Within DFT-LDA, PtAu4Cu3 (Pmmm) (remark: doubtful: it includes the strain energy of another functional's geometry) is found to have a formation energy of -0.01 eV per atom.

SrCaNI (P-3m1) was studied in DFT (PBEsol), where its formation energy equals -1.29 eV per atom.

Within WC, Cd5STe4 (R-3m) (remark: doubtful: it includes the strain energy of another functional's geometry) is found to have a formation energy of -0.28 eV per atom.

Ni2CuAl (P2/m) was studied in DFT (PBEsol), where its formation energy equals -0.26 eV per atom. In the lab, Ni2CuAl (alloy, Pm-3m) shows a formation enthalpy of -155.6 kJ/mol (high-temperature direct reaction calorimetry).

Within vdW-DF3-opt2, Au2GeSe3 (Cm) is found to have a formation energy of 0.01 eV per atom.

CH8N4O4S (P-1) was studied in rVV10, where its formation energy equals -0.64 eV per atom.

Within DFT (r2SCAN), FeCo2Ni5 (Cmmm) is found to have a formation energy of -0.04 eV per atom.

Sc2Co4SnGe (P4/nmm) was studied in DFT (PBEsol), where its formation energy equals -0.47 eV per atom.

YScCu2O4 (P-3m1) was studied in DFT (PBEsol), where its formation energy equals -2.41 eV per atom.

In5P3Sb2 (Imm2) was studied in PET-MAD-S 1.6 (machine-learned potential), where its formation energy equals -0.28 eV per atom.

Within DFT (r2SCAN), MgScPt4Ga2 (Amm2) is found to have a formation energy of -0.92 eV per atom.

Within PET-OMat-S (machine-learned potential), Ru6BSi2 (P-62m) is found to have a formation energy of -0.24 eV per atom.

TiIr2Al5 (I4/mmm) was studied in BEEF-vdW, where its formation energy equals -0.65 eV per atom.

BaSrYVO6 (I-4) was studied in DFT (r2SCAN), where its formation energy equals -3.24 eV per atom.

Within DFT (PBEsol), Y2Pt5Si2 (P4/mmm) is found to have a formation energy of -1.12 eV per atom.

FeCoNi14 (Amm2) was studied in optPBE-vdW (remark: doubtful: it includes the strain energy of another functional's geometry), where its formation energy equals 0.01 eV per atom.